Calculated properties

Q: What does DFT (LDA) give for a sheet of Mo2SSe3 (+3.2% uniaxial strain along a shortest lattice vector, other dimensions held)?
A: The E_strain is 11.33 meV per atom and the uniaxial stress (tension positive) is 3.623 N/m.

Task: estimate the DFT-PBEsol result for BaGa2As2 (space group P21/c) (-1.5% biaxial strain in the (010) plane).
Answer: longest As bond length in the first coordination shell 2.565 Å and strain along the (010) plane normal 1.257 %

Q: What does GLLB-SC give for monoclinic Ti4Pb2O9F2 (space group C2/m) (under +3.38% shear between [010] and [100])?
A: The computed electronic band gap is 4.1 eV.
In the lab, unstrained Ti4Pb2O9F2 (C2/m) shows a band gap of 3.0 eV (powder, UV-visible diffuse reflectance).

Q: What does DFT-r2SCAN give for Pd4Se3S5 (space group R3) (+2% biaxial strain in the (10-10) plane)?
A: The c-axis length is 10.64 Å, the density is 6.083 g/cm3, the ⟨dNN⟩ is 2.263 Å, the shortest S–neighbor distance in the first coordination shell is 2.029 Å, the longest S bond length in the first coordination shell is 2.594 Å and the strain along the (10-10) plane normal is -2.433 %.

Task: estimate the DFT (LDA) result for hexagonal VBiS4 (space group P-6m2) (uniaxial strain ε = +0.8% along [11-20]).
Answer: DOS within ~0.2 eV of EF 0.794 states/eV per atom, spin polarization around the Fermi energy -27.97 % and largest local magnetic moment (spin contribution) 0.599 Bohr magnetons

Task: estimate the RPBE result for rhombohedral NbHf3N4 (space group R-3m) ((0001) plane strained biaxially by -3%, remaining dimensions unchanged) (remark: doubtful).
Answer: DOS within ~0.2 eV of EF 0.341 states/eV per atom

Q: What does DFT-PBEsol give for tetragonal TiZrLaKO6 (space group I-4) (+1.5% biaxial strain parallel to (001))?
A: The atomic volume is 13 Å³/atom.

Task: estimate the r2SCAN+rVV10 result for monoclinic In4AuCu7 (space group P2/m).
Answer: DOS within ~0.4 eV of EF 0.223 states/eV per atom